Relaxed structures from a DFT study of Li on As's site in As2Se3 (P21/c)

They can include metastable forms and reference structures, such as a clean host or a free molecule. Learned potentials proposed many of the starting structures, and made any amorphous part.

A periodic cell (As23LiSe36, charge -2), relaxed in r2SCAN+rVV10:
60
Lattice="0 9.9959 0 0.1042 0 12.0943 12.9675 0 0.0064" pbc="T T T"
As 12.423 6.745 0.118
As 8.127 6.728 0.16
As 3.756 6.764 0.155
Se 4.45 8.835 1.149
Se 0.036 8.822 1.156
Se 8.787 8.803 1.159
Se 2.002 2.028 1.47
Se 6.213 2.015 1.487
Se 10.559 1.98 1.47
Se 6.59 5.928 1.876
Se 10.943 5.904 1.859
Se 2.235 5.989 1.868
As 6.006 8.072 2.835
As 10.344 8.035 2.856
As 1.619 8.162 2.855
As 0.393 2.782 3.25
As 4.806 3.025 3.216
As 9.225 3.079 3.258
Se 0.074 0.654 4.204
Se 4.219 0.924 4.231
Se 8.624 0.893 4.256
Se 0.29 7.043 4.571
Se 4.599 7.061 4.563
Se 8.893 7.071 4.568
Se 1.979 3.792 4.832
Se 10.744 3.842 4.806
Se 6.403 3.794 4.871
As 7.091 1.743 5.907
As 2.629 1.784 5.91
Li 11.507 1.763 5.894
As 6.02 8.243 6.187
As 10.327 8.214 6.179
As 1.663 8.287 6.176
Se 11.027 6.131 7.183
Se 2.349 6.214 7.197
Se 6.65 6.169 7.219
Se 8.53 2.934 7.508
Se 4.087 3.02 7.495
Se 12.88 3.061 7.636
Se 8.827 9.029 7.924
Se 0.141 9.088 7.899
Se 4.517 9.094 7.91
As 8.231 6.902 8.902
As 12.553 6.934 8.879
As 3.892 6.975 8.893
As 7.054 1.994 9.227
As 11.5 2.042 9.209
As 2.637 2.081 9.217
Se 6.476 4.102 10.246
Se 10.765 4.093 10.305
Se 2.234 4.173 10.337
Se 6.836 7.925 10.623
Se 2.489 7.994 10.611
Se 11.135 7.964 10.587
Se 4.285 1.204 10.853
Se 8.581 1.182 10.908
Se 13.031 1.228 10.943
As 4.92 3.214 11.949
As 9.271 3.209 11.993
As 0.698 3.255 12.02

A periodic cell (As23LiSe36), relaxed in r2SCAN+rVV10 with forces of up to 0.15 eV/Å left:
60
Lattice="0 9.9959 0 0.1042 0 12.0943 12.9675 0 0.0064" pbc="T T T"
As 5.016 3.417 0.011
As 3.746 6.792 0.118
As 8.117 6.826 0.144
As 12.416 6.792 0.067
Se 2.401 1.817 0.932
Se 4.466 8.816 1.179
Se 8.764 8.846 1.231
Se 12.96 8.816 1.199
Se 10.537 2.06 1.461
Se 6.395 2.119 1.58
Se 10.889 5.898 1.747
Se 2.217 5.926 1.792
Se 6.622 5.927 1.858
As 1.619 8.064 2.821
As 5.988 8.025 2.868
As 10.339 7.969 2.856
As 4.908 3.038 3.288
As 9.409 3.112 3.314
As 0.19 2.677 3.376
Se 0.087 0.494 4.2
Se 4.332 0.888 4.207
Se 8.869 0.981 4.385
Se 0.292 6.965 4.548
Se 11.346 3.741 4.634
Se 8.912 6.907 4.551
Se 4.586 6.992 4.579
Se 1.93 3.686 4.782
Se 6.441 3.783 4.995
As 2.63 1.643 5.787
Li 11.469 1.455 5.923
As 7.158 1.72 5.956
As 10.311 8.126 6.134
As 1.66 8.23 6.134
As 5.98 8.223 6.191
Se 10.983 6.117 7.225
Se 2.329 6.193 7.209
Se 6.615 6.19 7.28
Se 3.871 2.969 7.49
Se 8.54 2.94 7.571
Se 12.933 2.979 7.661
Se 0.096 9.083 7.816
Se 8.834 9.042 7.862
Se 4.455 9.122 7.889
As 3.861 7.021 8.899
As 8.204 6.974 8.925
As 12.549 6.977 8.878
As 2.049 2.278 8.951
As 7.107 1.981 9.294
As 11.38 2.051 9.306
Se 6.504 4.114 10.246
Se 10.778 4.173 10.313
Se 2.02 4.306 10.251
Se 6.817 8.037 10.627
Se 11.126 8.032 10.563
Se 2.476 8.074 10.622
Se 8.639 1.221 10.983
Se 12.885 1.26 11.008
Se 3.976 1.485 11.206
As 0.766 3.292 12.026
As 9.238 3.326 11.987

A periodic cell (As23LiSe36, charge -1, net moment 1 μB), relaxed in r2SCAN+rVV10 with forces of up to 0.11 eV/Å left:
60
Lattice="0 9.9959 0 0.1042 0 12.0943 12.9675 0 0.0064" pbc="T T T"
As 3.732 6.808 0.129
As 8.094 6.8 0.137
As 12.4 6.805 0.065
Se 8.731 8.839 1.212
Se 12.955 8.847 1.182
Se 4.416 8.859 1.171
Se 10.604 2.024 1.42
Se 1.995 2.073 1.427
Se 6.231 2.05 1.518
Se 10.889 5.917 1.748
Se 6.562 5.937 1.837
Se 2.196 5.982 1.814
As 5.96 8.048 2.843
As 10.309 7.987 2.847
As 1.6 8.129 2.83
As 4.838 3.032 3.259
As 9.414 3.079 3.258
As 0.369 2.689 3.379
Se 0.063 0.56 4.242
Se 4.239 0.917 4.245
Se 8.912 0.963 4.393
Se 8.893 6.927 4.546
Se 11.234 3.856 4.569
Se 0.282 7.004 4.551
Se 4.564 7.004 4.555
Se 1.962 3.755 4.883
Se 6.479 3.763 4.882
As 2.668 1.74 5.945
As 7.168 1.724 5.919
Li 11.457 1.689 5.944
As 10.311 8.118 6.144
As 1.652 8.248 6.154
As 5.98 8.212 6.16
Se 10.99 6.073 7.198
Se 2.309 6.196 7.223
Se 6.596 6.163 7.237
Se 8.525 2.946 7.544
Se 4.098 2.996 7.516
Se 12.876 3 7.659
Se 0.084 9.066 7.84
Se 8.812 9.003 7.86
Se 4.481 9.103 7.875
As 8.184 6.922 8.899
As 12.533 6.933 8.867
As 3.858 7.006 8.898
As 11.471 2.02 9.234
As 2.615 2.103 9.246
As 7.04 2.005 9.274
Se 6.478 4.13 10.268
Se 10.742 4.111 10.276
Se 2.224 4.212 10.332
Se 11.112 8.013 10.545
Se 6.807 8 10.602
Se 2.461 8.057 10.604
Se 8.569 1.194 10.946
Se 4.267 1.252 10.914
Se 12.996 1.266 10.987
As 0.676 3.321 12.015
As 4.93 3.272 11.993
As 9.251 3.263 11.967

A periodic cell (As23LiSe36, charge -2), relaxed in r2SCAN+rVV10 with forces of up to 0.12 eV/Å left:
60
Lattice="0 9.9959 0 0.1042 0 12.0943 12.9675 0 0.0064" pbc="T T T"
As 12.346 6.744 0.135
As 3.749 6.717 0.163
As 8.113 6.793 0.15
Se 0.099 8.826 1.175
Se 4.387 8.79 1.179
Se 8.728 8.88 1.159
Se 6.253 1.99 1.419
Se 2.056 1.985 1.485
Se 10.614 2 1.51
Se 2.217 5.883 1.857
Se 6.593 5.939 1.861
Se 10.836 5.975 1.889
As 1.599 8.012 2.858
As 5.967 8.051 2.852
As 10.299 8.118 2.851
As 0.65 2.988 3.144
As 4.782 2.957 3.169
As 9.172 2.998 3.187
Se 0.036 0.887 4.156
Se 8.516 0.891 4.193
Se 4.289 0.87 4.257
Se 0.214 6.984 4.591
Se 4.587 7.022 4.586
Se 8.9 7.054 4.563
Se 2.256 3.836 4.776
Se 6.368 3.829 4.823
Se 10.726 3.76 4.847
As 11.507 1.746 5.948
As 2.689 1.813 5.947
As 7.029 1.802 5.89
As 1.611 8.202 6.199
As 5.981 8.228 6.204
As 10.318 8.22 6.184
Se 2.273 6.142 7.241
Se 6.68 6.179 7.237
Se 10.919 6.153 7.248
Se 12.841 2.915 7.447
Se 8.499 2.999 7.471
Se 4.109 2.961 7.558
Se 4.45 9.03 7.916
Se 0.111 9.051 7.916
Se 8.795 9.09 7.888
As 3.852 6.898 8.904
As 12.467 6.937 8.938
As 8.229 6.977 8.925
As 2.605 1.944 9.27
As 7.202 1.984 9.256
Li 11.334 2.128 9.36
Se 2.129 4.075 10.252
Se 6.532 4.062 10.259
Se 11.051 4.346 10.55
Se 2.47 7.93 10.63
Se 6.803 7.997 10.629
Se 11.106 8.041 10.635
Se 9.03 1.319 10.709
Se 13.046 1.084 10.857
Se 4.291 1.16 10.87
As 0.535 3.077 11.903
As 4.939 3.191 11.925
As 9.452 3.363 11.961

A periodic cell (As23LiSe36), relaxed in r2SCAN+rVV10 with forces of up to 0.11 eV/Å left:
60
Lattice="0 9.9959 0 0.1042 0 12.0943 12.9675 0 0.0064" pbc="T T T"
As 0.821 3.562 0.056
As 12.444 6.735 0.137
As 3.805 6.836 0.123
As 8.114 6.74 0.157
Se 0.056 8.848 1.099
Se 8.793 8.793 1.178
Se 4.487 8.877 1.17
Se 2.078 2.025 1.434
Se 6.274 2.052 1.508
Se 10.491 1.993 1.555
Se 6.566 5.922 1.861
Se 10.951 5.885 1.873
Se 2.311 6.016 1.863
As 1.644 8.147 2.807
As 10.339 7.995 2.864
As 6.02 8.057 2.852
As 0.576 2.966 3.16
As 4.821 3.052 3.23
As 9.091 3.039 3.261
Se 0.08 0.808 4.037
Se 4.245 0.935 4.236
Se 8.425 0.896 4.178
Se 0.306 7.054 4.541
Se 8.936 6.93 4.563
Se 4.583 7.072 4.565
Se 2.072 3.832 4.849
Se 10.773 3.657 4.857
Se 6.362 3.839 4.922
As 11.42 1.534 5.788
As 2.648 1.779 5.923
As 6.995 1.752 5.92
As 10.395 8.066 6.169
As 1.64 8.277 6.211
As 6.005 8.266 6.168
Se 10.992 6.004 7.249
Se 2.367 6.214 7.199
Se 6.644 6.218 7.231
Se 12.643 2.412 7.536
Se 4.084 2.979 7.533
Se 8.485 2.965 7.511
Se 8.871 9.026 7.84
Se 4.504 9.126 7.89
Se 0.081 8.972 7.963
Li 10.457 1.673 8.767
As 12.562 6.796 8.909
As 3.902 7.015 8.89
As 8.226 6.952 8.908
As 7.034 2.002 9.241
As 2.732 2.049 9.323
Se 6.543 4.122 10.253
Se 2.327 4.223 10.283
Se 11.101 3.724 10.415
Se 11.133 7.856 10.6
Se 2.49 8.036 10.607
Se 6.839 7.97 10.628
Se 8.666 1.148 10.848
Se 4.383 1.238 10.914
Se 12.556 1.96 10.973
As 9.282 3.165 12.021
As 5.009 3.287 11.984

A periodic cell (As23LiSe36, charge +2), relaxed in r2SCAN+rVV10:
60
Lattice="0 9.9959 0 0.1042 0 12.0943 12.9675 0 0.0064" pbc="T T T"
As 3.785 6.828 0.136
As 8.108 6.763 0.148
As 12.434 6.822 0.114
Se 0.109 8.882 1.134
Se 4.448 8.842 1.232
Se 8.749 8.791 1.227
Se 1.905 2.035 1.503
Se 10.566 2.008 1.473
Se 6.299 2.117 1.538
Se 6.568 5.893 1.843
Se 10.936 5.896 1.8
Se 2.242 5.954 1.838
As 10.345 7.979 2.849
As 1.658 8.066 2.831
As 6.008 7.996 2.878
As 0.274 2.876 3.095
As 9.112 3.02 3.227
As 4.945 3.112 3.293
Se 12.735 0.773 4.117
Se 4.345 0.931 4.174
Se 8.669 0.875 4.263
Se 8.95 6.944 4.57
Se 0.286 6.991 4.561
Se 4.581 6.976 4.583
Se 10.714 3.841 4.846
Se 6.539 3.811 4.962
Se 1.802 3.599 5.095
As 7.114 1.697 5.948
As 11.513 1.835 5.898
As 2.917 1.532 5.995
As 10.373 8.13 6.152
As 6.002 8.197 6.157
As 1.665 8.25 6.156
Se 0.332 3.223 6.919
Se 2.351 6.239 7.243
Se 11.016 6.145 7.298
Se 6.65 6.188 7.278
Se 4.202 2.936 7.534
Se 8.501 2.876 7.626
Se 8.782 9.054 7.801
Se 0.161 9.127 7.887
Se 4.522 9.133 7.875
As 3.903 7.049 8.917
As 8.218 6.981 8.938
As 12.57 7.024 8.936
Li 10.058 1.092 8.963
As 2.797 2.026 9.335
As 6.933 1.97 9.304
Se 11.097 3.48 10.118
Se 6.476 4.135 10.262
Se 2.33 4.199 10.296
Se 6.811 7.997 10.638
Se 11.119 8.027 10.617
Se 2.502 8.077 10.63
Se 12.611 1.786 10.707
Se 8.461 1.117 11.012
Se 4.345 1.239 11.019
As 9.359 3.181 11.899
As 4.987 3.332 12.02
As 0.793 3.471 12.016

A periodic cell (As23LiSe36, charge -1, atomic moments summing to 0.7 μB), relaxed in r2SCAN+rVV10:
60
Lattice="0 9.9959 0 0.1042 0 12.0943 12.9675 0 0.0064" pbc="T T T"
As 3.713 6.743 0.132
As 8.081 6.803 0.143
As 12.312 6.765 0.114
Se 12.975 8.852 1.141
Se 4.363 8.799 1.178
Se 8.693 8.87 1.187
Se 1.966 1.961 1.44
Se 6.333 2.006 1.462
Se 10.665 2.005 1.51
Se 2.151 5.927 1.816
Se 6.554 5.927 1.841
Se 10.822 5.967 1.876
As 5.935 8.028 2.844
As 1.566 8.056 2.808
As 10.266 8.089 2.862
As 0.595 2.954 3.159
As 4.907 2.995 3.191
As 9.296 3.006 3.245
Se 0.042 0.844 4.199
Se 4.345 0.9 4.236
Se 8.616 0.904 4.223
Se 0.214 6.981 4.545
Se 4.55 6.997 4.573
Se 8.884 6.995 4.57
Se 2.182 3.802 4.802
Se 10.849 3.723 4.948
Se 6.471 3.827 4.853
As 2.787 1.789 5.926
As 7.129 1.794 5.93
As 11.516 1.652 6
As 1.607 8.185 6.169
As 5.957 8.209 6.178
As 10.304 8.179 6.172
Se 2.26 6.136 7.224
Se 6.644 6.18 7.245
Se 10.89 6.128 7.27
Se 4.211 3.01 7.511
Se 8.566 3.014 7.529
Se 12.827 2.766 7.617
Se 0.098 9.022 7.887
Se 4.433 9.04 7.889
Se 8.779 9.079 7.865
As 3.827 6.924 8.889
As 12.444 6.928 8.935
As 8.195 6.987 8.925
As 2.804 1.96 9.236
As 7.194 2.009 9.277
Li 10.97 2.134 9.343
Se 2.212 4.065 10.254
Se 6.553 4.098 10.278
Se 10.978 4.339 10.523
Se 13.031 1.189 10.623
Se 2.443 7.973 10.604
Se 6.78 8.021 10.628
Se 11.07 8.049 10.61
Se 8.923 1.308 10.823
Se 4.41 1.18 10.887
As 0.565 3.141 11.845
As 5.012 3.214 11.969
As 9.438 3.39 12.01

A periodic cell (As23LiSe36, charge +2), relaxed in r2SCAN+rVV10 with forces of up to 0.17 eV/Å left:
60
Lattice="0 9.9959 0 0.1042 0 12.0943 12.9675 0 0.0064" pbc="T T T"
As 3.788 6.804 0.166
As 8.095 6.767 0.174
As 12.473 6.817 0.184
Se 4.444 8.836 1.236
Se 8.736 8.804 1.247
Se 0.098 8.904 1.156
Se 1.705 2.045 1.355
Se 6.275 2.056 1.534
Se 10.609 2.056 1.481
Se 6.564 5.904 1.87
Se 10.94 5.932 1.863
Se 2.215 5.965 1.863
As 1.664 8.095 2.844
As 6.008 8.01 2.899
As 10.339 8.032 2.884
As 0.168 2.917 3.022
As 9.141 3.003 3.268
As 4.933 3.061 3.272
Se 12.733 0.825 4.116
Se 4.29 0.912 4.168
Se 8.668 0.865 4.275
Se 0.289 7.04 4.587
Se 4.579 7.001 4.607
Se 8.961 6.991 4.615
Se 6.515 3.768 4.94
Se 10.719 3.84 4.877
Se 1.8 3.665 5.007
As 2.832 1.594 5.943
As 7.132 1.688 5.973
As 11.572 1.86 5.961
As 6.005 8.213 6.183
As 10.381 8.187 6.192
As 1.681 8.266 6.19
Se 0.394 3.301 6.903
Se 2.349 6.237 7.249
Se 6.677 6.184 7.272
Se 11.043 6.167 7.278
Se 4.199 2.872 7.52
Se 8.528 2.866 7.603
Se 4.524 9.125 7.903
Se 8.811 9.075 7.882
Se 0.175 9.132 7.951
As 3.913 7.03 8.928
As 8.223 6.967 8.95
As 12.605 6.989 8.927
As 7.051 1.941 9.29
As 2.791 2.049 9.328
Li 10.539 0.289 9.548
Se 12.335 2.297 10.178
Se 6.511 4.08 10.269
Se 10.797 4.071 10.29
Se 2.378 4.226 10.297
Se 11.105 7.917 10.636
Se 2.507 8.035 10.648
Se 6.819 7.998 10.652
Se 4.313 1.23 11.005
Se 8.595 1.196 11.029
As 0.689 3.555 11.877
As 4.992 3.292 12.018
As 9.257 3.282 12.03

A periodic cell (As23LiSe36, charge +2), relaxed in r2SCAN+rVV10 with forces of up to 0.11 eV/Å left:
60
Lattice="0 9.9959 0 0.1042 0 12.0943 12.9675 0 0.0064" pbc="T T T"
As 3.95 6.858 0.017
As 8.132 6.776 0.127
As 12.383 6.82 0.072
As 0.988 4.037 0.355
Se 0.166 8.83 1.117
Se 4.446 8.823 1.243
Se 8.761 8.809 1.207
Se 10.645 1.985 1.5
Se 1.894 2.127 1.463
Se 6.303 2.013 1.593
Se 2.428 5.802 1.773
Se 6.593 5.893 1.815
Se 10.928 5.905 1.789
As 1.642 7.924 2.787
As 10.342 7.991 2.839
As 6.035 7.979 2.882
As 0.412 2.942 3.288
As 4.901 3.021 3.321
As 9.201 2.953 3.252
Se 12.842 0.789 4.227
Se 8.637 0.831 4.268
Se 4.272 0.901 4.296
Se 0.283 6.911 4.521
Se 8.969 6.903 4.539
Se 4.62 6.92 4.562
Se 10.748 3.751 4.949
Se 1.948 3.704 5.003
Se 6.496 3.761 4.971
As 2.727 1.654 6.009
As 7.127 1.688 5.982
As 11.423 1.705 5.999
As 10.386 8.103 6.116
As 1.717 8.155 6.117
As 6.019 8.157 6.147
Se 2.347 6.136 7.225
Se 6.663 6.13 7.262
Se 11.031 6.114 7.265
Se 12.955 2.941 7.528
Se 4.093 2.908 7.641
Se 8.529 2.895 7.637
Se 8.769 8.991 7.748
Se 0.207 9.068 7.826
Se 4.512 9.061 7.839
Li 10.024 0.951 8.861
As 8.224 6.932 8.912
As 3.934 6.964 8.858
As 12.593 6.986 8.892
As 6.993 1.994 9.324
As 2.745 1.998 9.472
Se 12.179 2.09 9.625
Se 10.968 4.027 10.325
Se 6.523 4.122 10.333
Se 2.285 4.239 10.359
Se 2.569 8.035 10.591
Se 6.847 8.018 10.605
Se 11.143 8.051 10.563
Se 8.592 1.157 10.979
Se 4.371 1.211 11.058
As 9.397 3.199 11.976
As 5.045 3.269 12.082

A periodic cell (As23LiSe36), relaxed in r2SCAN+rVV10:
60
Lattice="0 9.9959 0 0.1042 0 12.0943 12.9675 0 0.0064" pbc="T T T"
As 0.781 3.577 0.044
As 3.815 6.827 0.124
As 12.454 6.762 0.129
As 8.134 6.734 0.158
Se 0.073 8.872 1.092
Se 8.797 8.793 1.176
Se 4.508 8.869 1.164
Se 2.035 2.046 1.43
Se 6.241 2.049 1.513
Se 10.47 2.008 1.565
Se 6.586 5.917 1.863
Se 10.97 5.906 1.868
Se 2.306 6.03 1.861
As 1.659 8.17 2.801
As 10.354 8.014 2.861
As 6.035 8.05 2.852
As 0.542 2.988 3.164
As 4.794 3.054 3.239
As 9.058 3.045 3.263
Se 0.037 0.829 4.031
Se 4.21 0.937 4.234
Se 8.409 0.895 4.178
Se 0.319 7.075 4.532
Se 8.958 6.949 4.564
Se 4.596 7.064 4.564
Se 10.734 3.682 4.858
Se 2.046 3.846 4.851
Se 6.339 3.829 4.934
As 11.391 1.561 5.794
As 6.981 1.741 5.926
As 2.609 1.785 5.918
As 10.418 8.081 6.168
As 1.661 8.285 6.203
As 6.023 8.256 6.165
Se 2.368 6.22 7.197
Se 6.68 6.209 7.226
Se 11.022 6.02 7.251
Se 12.623 2.447 7.531
Se 8.471 2.939 7.523
Se 4.052 2.97 7.535
Se 8.889 9.031 7.843
Se 4.523 9.113 7.887
Se 0.106 8.993 7.956
Li 10.467 1.564 8.774
As 12.58 6.825 8.916
As 8.255 6.948 8.907
As 3.916 7.003 8.885
As 7.006 1.983 9.245
As 2.696 2.045 9.325
Se 6.518 4.108 10.248
Se 2.293 4.226 10.272
Se 11.053 3.721 10.4
Se 11.142 7.893 10.596
Se 2.514 8.035 10.603
Se 6.856 7.956 10.622
Se 8.62 1.136 10.874
Se 4.344 1.238 10.922
Se 12.516 1.963 10.975
As 9.254 3.162 12.022
As 4.981 3.287 11.985

A periodic cell (As23LiSe36), relaxed in r2SCAN+rVV10 with forces of up to 0.14 eV/Å left:
60
Lattice="0 9.9959 0 0.1042 0 12.0943 12.9675 0 0.0064" pbc="T T T"
As 0.773 3.587 0.062
As 3.798 6.835 0.142
As 8.111 6.739 0.181
As 12.443 6.768 0.153
Se 0.05 8.886 1.108
Se 8.778 8.798 1.2
Se 4.484 8.88 1.182
Se 2.025 2.054 1.443
Se 6.249 2.046 1.526
Se 10.476 2.018 1.573
Se 6.563 5.921 1.883
Se 10.958 5.913 1.889
Se 2.287 6.037 1.878
As 1.634 8.178 2.815
As 10.338 8.021 2.879
As 6.009 8.057 2.869
As 0.531 2.993 3.178
As 4.797 3.052 3.249
As 9.061 3.044 3.277
Se 12.993 0.836 4.055
Se 8.405 0.897 4.189
Se 4.203 0.941 4.251
Se 8.944 6.944 4.581
Se 0.295 7.08 4.55
Se 4.577 7.066 4.584
Se 10.731 3.685 4.878
Se 2.034 3.847 4.87
Se 6.34 3.826 4.949
As 11.376 1.563 5.814
As 6.986 1.743 5.948
As 2.602 1.789 5.936
As 10.407 8.07 6.179
As 1.635 8.291 6.22
As 6.004 8.258 6.182
Se 2.341 6.226 7.214
Se 6.668 6.211 7.248
Se 11.005 6.014 7.269
Se 8.502 2.905 7.535
Se 12.599 2.419 7.567
Se 4.047 2.971 7.554
Se 8.871 9.034 7.851
Se 4.503 9.113 7.902
Se 0.076 8.99 7.987
Li 10.556 1.195 8.839
As 12.564 6.814 8.936
As 8.239 6.95 8.931
As 3.893 7.007 8.903
As 7.047 1.962 9.254
As 2.688 2.055 9.345
Se 6.537 4.091 10.243
Se 2.296 4.236 10.299
Se 11.051 3.762 10.42
Se 11.123 7.885 10.613
Se 2.494 8.041 10.621
Se 6.839 7.962 10.642
Se 8.66 1.141 10.893
Se 4.339 1.24 10.934
Se 12.502 1.994 10.964
As 9.26 3.185 12.033
As 5.002 3.283 11.988

A periodic cell (As23LiSe36, charge -1, atomic moments summing to 0.6 μB), relaxed in r2SCAN+rVV10 with forces of up to 0.13 eV/Å left:
60
Lattice="0 9.9959 0 0.1042 0 12.0943 12.9675 0 0.0064" pbc="T T T"
As 12.421 6.732 0.146
As 3.77 6.76 0.147
As 8.113 6.742 0.162
Se 0.084 8.83 1.131
Se 4.441 8.815 1.175
Se 8.761 8.811 1.179
Se 2.06 1.983 1.437
Se 6.292 2.022 1.459
Se 10.586 2.01 1.516
Se 2.257 5.943 1.871
Se 6.578 5.906 1.869
Se 10.919 5.918 1.89
As 1.642 8.08 2.836
As 5.992 8.03 2.856
As 10.323 8.041 2.865
As 0.626 2.974 3.144
As 4.859 2.998 3.211
As 9.167 3.019 3.217
Se 0.07 0.84 4.077
Se 4.303 0.89 4.232
Se 8.534 0.888 4.187
Se 0.271 7.021 4.565
Se 4.589 7.02 4.584
Se 8.93 6.965 4.568
Se 2.175 3.812 4.815
Se 10.78 3.701 4.858
Se 6.413 3.8 4.899
As 11.489 1.623 5.866
As 7.085 1.74 5.922
As 2.69 1.766 5.917
As 10.364 8.125 6.177
As 1.633 8.241 6.208
As 6.005 8.224 6.186
Se 2.315 6.174 7.22
Se 6.67 6.177 7.243
Se 10.972 6.065 7.252
Se 12.784 2.644 7.486
Se 4.115 2.939 7.539
Se 8.567 2.944 7.516
Se 4.489 9.047 7.904
Se 8.854 9.026 7.879
Se 0.103 9.004 7.951
As 3.876 6.933 8.903
As 8.238 6.936 8.928
As 12.523 6.857 8.929
Li 10.834 1.881 8.996
As 2.713 1.944 9.274
As 7.148 1.964 9.252
Se 2.176 4.075 10.233
Se 6.542 4.072 10.233
Se 11.053 4.009 10.412
Se 11.131 7.931 10.626
Se 2.484 7.978 10.618
Se 6.83 7.963 10.632
Se 8.825 1.205 10.826
Se 4.371 1.182 10.895
Se 12.728 1.39 10.941
As 4.998 3.231 11.946
As 0.678 3.245 12.001
As 9.406 3.278 11.957

A periodic cell (As23LiSe36, charge -1, atomic moments summing to 0.6 μB), relaxed in r2SCAN+rVV10:
60
Lattice="0 9.9959 0 0.1042 0 12.0943 12.9675 0 0.0064" pbc="T T T"
As 12.409 6.748 0.159
As 3.763 6.77 0.161
As 8.106 6.757 0.174
Se 0.08 8.845 1.143
Se 4.438 8.825 1.187
Se 8.752 8.829 1.189
Se 2.022 1.999 1.472
Se 6.26 2.028 1.471
Se 10.547 2.03 1.557
Se 6.573 5.919 1.883
Se 10.906 5.94 1.905
Se 2.248 5.958 1.885
As 1.635 8.094 2.849
As 5.987 8.043 2.869
As 10.309 8.061 2.88
As 0.581 2.983 3.174
As 4.815 3.002 3.223
As 9.117 3.031 3.247
Se 12.989 0.855 4.131
Se 8.488 0.897 4.214
Se 4.26 0.897 4.255
Se 0.266 7.034 4.58
Se 4.579 7.039 4.596
Se 8.918 6.987 4.586
Se 2.146 3.823 4.831
Se 10.724 3.728 4.889
Se 6.362 3.814 4.915
As 11.454 1.666 5.918
As 2.652 1.782 5.942
As 7.029 1.755 5.942
As 10.353 8.146 6.194
As 5.998 8.236 6.203
As 1.629 8.251 6.225
Se 2.309 6.181 7.234
Se 10.974 6.086 7.262
Se 6.659 6.187 7.256
Se 12.751 2.736 7.515
Se 8.512 2.953 7.532
Se 4.082 2.945 7.563
Se 8.837 9.04 7.894
Se 4.487 9.064 7.924
Se 0.099 9.024 7.964
As 3.87 6.947 8.915
As 8.231 6.945 8.937
As 12.523 6.878 8.941
Li 10.894 1.907 9.079
As 2.668 1.962 9.297
As 7.125 1.968 9.276
Se 2.142 4.092 10.261
Se 6.528 4.074 10.266
Se 11.02 4.05 10.457
Se 2.479 7.987 10.633
Se 6.824 7.976 10.644
Se 11.125 7.955 10.636
Se 8.824 1.222 10.836
Se 4.323 1.191 10.915
Se 12.691 1.41 10.976
As 4.965 3.239 11.962
As 0.648 3.268 12.034
As 9.371 3.286 11.991

A periodic cell (As23LiSe36, charge +1, atomic moments summing to 0.7 μB), relaxed in r2SCAN+rVV10:
60
Lattice="0 9.9959 0 0.1042 0 12.0943 12.9675 0 0.0064" pbc="T T T"
As 3.769 6.811 0.148
As 8.073 6.742 0.188
As 12.469 6.774 0.209
Se 0.062 8.91 1.107
Se 8.749 8.798 1.205
Se 4.427 8.858 1.19
Se 1.865 2.02 1.339
Se 6.298 2.043 1.497
Se 10.571 2.046 1.47
Se 6.54 5.936 1.9
Se 10.942 5.936 1.905
Se 2.216 6.014 1.87
As 1.638 8.161 2.826
As 5.975 8.069 2.878
As 10.335 8.06 2.878
As 0.448 2.98 3.13
As 4.893 3.047 3.231
As 9.181 3.023 3.259
Se 12.886 0.862 4.126
Se 4.285 0.932 4.191
Se 8.643 0.893 4.245
Se 8.947 7.031 4.612
Se 0.275 7.09 4.567
Se 4.557 7.06 4.596
Se 2.052 3.79 4.8
Se 6.465 3.812 4.909
Se 10.781 3.807 4.88
As 2.701 1.732 5.891
As 7.124 1.754 5.945
As 11.564 1.818 5.982
As 10.387 8.199 6.202
As 1.662 8.296 6.197
As 5.971 8.271 6.192
Se 0.164 3.098 7.198
Se 11.039 6.144 7.242
Se 2.312 6.232 7.214
Se 6.645 6.219 7.234
Se 4.117 2.952 7.502
Se 8.563 2.928 7.562
Se 4.472 9.111 7.921
Se 8.837 9.062 7.92
Se 0.152 9.087 7.99
As 8.198 6.94 8.928
As 12.601 6.907 8.914
As 3.877 6.996 8.908
As 7.059 1.996 9.227
As 2.756 2.041 9.308
Li 10.58 0.166 9.766
Se 6.505 4.117 10.229
Se 10.886 3.95 10.289
Se 2.31 4.201 10.305
Se 12.36 2.148 10.39
Se 11.081 7.797 10.634
Se 2.479 8.029 10.627
Se 6.811 7.972 10.646
Se 4.362 1.224 10.928
Se 8.553 1.206 10.983
As 5.014 3.273 11.984
As 9.271 3.262 12.012
As 0.718 3.491 11.989

A periodic cell (As23LiSe36, charge +2), relaxed in r2SCAN+rVV10 with forces of up to 0.11 eV/Å left:
60
Lattice="0 9.9959 0 0.1042 0 12.0943 12.9675 0 0.0064" pbc="T T T"
As 8.08 6.748 0.188
As 3.77 6.814 0.163
As 12.468 6.785 0.206
Se 0.09 8.889 1.142
Se 4.418 8.847 1.233
Se 8.751 8.786 1.237
Se 1.716 2.042 1.317
Se 10.611 2.047 1.461
Se 6.308 2.072 1.525
Se 6.545 5.916 1.896
Se 10.936 5.911 1.885
Se 2.212 5.97 1.875
As 5.984 8.036 2.895
As 10.337 8.018 2.891
As 1.654 8.101 2.853
As 0.142 2.896 3
As 9.128 3.011 3.256
As 4.962 3.095 3.268
Se 12.718 0.796 4.08
Se 4.336 0.936 4.152
Se 8.684 0.868 4.273
Se 0.271 7.043 4.59
Se 4.564 7.031 4.614
Se 8.942 7.008 4.627
Se 6.565 3.809 4.931
Se 10.72 3.829 4.873
Se 1.784 3.623 5.006
As 2.874 1.579 5.938
As 11.547 1.826 5.925
As 7.154 1.723 5.974
As 10.382 8.189 6.206
As 1.66 8.278 6.194
As 5.979 8.252 6.197
Se 0.371 3.243 6.902
Se 2.336 6.245 7.24
Se 6.643 6.217 7.269
Se 11.039 6.158 7.274
Se 4.204 2.919 7.502
Se 8.567 2.907 7.6
Se 4.491 9.136 7.924
Se 8.838 9.07 7.922
Se 0.162 9.115 7.973
As 3.888 7.033 8.931
As 8.203 6.957 8.948
As 12.601 6.956 8.932
As 2.812 2.043 9.325
As 7.07 1.974 9.274
Li 10.592 0.211 9.722
Se 12.342 2.303 10.141
Se 6.511 4.111 10.251
Se 10.815 4.059 10.259
Se 2.385 4.223 10.295
Se 11.09 7.851 10.649
Se 2.481 8.047 10.652
Se 6.819 7.995 10.664
Se 4.352 1.221 10.989
Se 8.585 1.215 11.028
As 0.685 3.548 11.866
As 5.014 3.295 12.005
As 9.281 3.301 12.007
